Simulation summary

CrF6GeIn (P3, trigonal), uniaxial ε_[11-20] = +1.5%, ε⊥ = 0 by HSE06 → net spin moment 0.3 Bohr magnetons per atom
AlB2-type MnB2 (P6/mmm), +3.38% shear strain between [0001] and [11-20] by optB88-vdW → net spin moment 0.0 Bohr magnetons per atom [lab value: unstrained MnB2 (AlB2 type, P6/mmm): saturation moment per atom = 0.0833 μB (bulk magnetic measurements)]
I6Pb2V (C2/m, monoclinic), keeping the VSn2I6 lattice by HSE06 → net spin moment 0.3 Bohr magnetons per atom
Fe2Ni3Pd (P4/mmm, tetragonal) by MS-PBEl → net spin moment 1.3 Bohr magnetons per atom
Mo3S2Se6V (P3m1, trigonal) by HSE06+D3(BJ) → net spin moment 0.1 Bohr magnetons per atom
Co4Si (I4/m), -1.5% uniaxial strain along [001] by AM05 → net spin moment 0.9 Bohr magnetons per atom
HfSe3TeV (P3m1, trigonal) by rVV10 → net spin moment 0.2 Bohr magnetons per atom
CaCoSn (P4/nmm, tetragonal) by PBEsol → net spin moment 0.2 Bohr magnetons per atom
Br6HOs (C2/m, monoclinic), P = 4 GPa by rVV10 → net spin moment 0.0 Bohr magnetons per atom
Co2Ga3Mn (P4/mmm, tetragonal), biaxially strained by -3.6% in the (110) plane, cell otherwise fixed by r2SCAN+rVV10 → net spin moment 0.4 Bohr magnetons per atom
NaO2Tb (I4_1/amd, tetragonal), biaxially strained by -0.5% in the (001) plane by HSE06 → net spin moment 1.5 Bohr magnetons per atom
TiIrAg2 (P4/mmm) by r2SCAN+SOC → net spin moment 0.2 Bohr magnetons per atom
Ni3Rh2 (Immm, orthorhombic), biaxially strained by -1.5% in the (100) plane by HSE06 → net spin moment 1.0 Bohr magnetons per atom
Ag5Ti (P4/mmm, tetragonal), keeping the HfAg5 lattice by PBEsol+SOC → net spin moment 0.2 Bohr magnetons per atom
LaRh2NiB (P4/mmm), on the lattice of ScRh2NiB by r2SCAN+rVV10 → net spin moment 0.0 Bohr magnetons per atom
FePt2 (C2/m, monoclinic) by r2SCAN → net spin moment 1.3 Bohr magnetons per atom
Ba2O6RuTl (Fm-3m, cubic), keeping the Ba2RuAlO6 lattice by r2SCAN → net spin moment 0.3 Bohr magnetons per atom
Fe7Mn (Fm-3m, cubic), keeping the MnNi7 lattice by PBEsol (remark: doubtful) → net spin moment 0.2 Bohr magnetons per atom
F6FeFr (R-3, rhombohedral), keeping the FrOsF6 lattice by SCAN+rVV10 → net spin moment 0.4 Bohr magnetons per atom
Fe2SnGe (Fm-3m), on the lattice of Fe2AlGe by WC → net spin moment 0.0 Bohr magnetons per atom
AlMn2Mo (Fm-3m, cubic), biaxially strained by -3% in the (001) plane by LAK (remark: doubtful) → net spin moment 1.3 Bohr magnetons per atom
L10 CoPt (P4/mmm, tetragonal), uniaxial ε_[001] = +2%, ε⊥ = 0 by LDA+SOC → net spin moment 1.1 Bohr magnetons per atom [lab value: unstrained CoPt (P4/mmm): net moment = 1.2 μB/atom]
Co6MoNb (P4/mmm, tetragonal) by PBEsol+SOC → net spin moment 0.5 Bohr magnetons per atom
AlFeLa2O6 (I4/m, tetragonal), biaxially strained by +1.5% in the (001) plane by PBEsol+U (remark: not the ground state) → net spin moment 0.5 Bohr magnetons per atom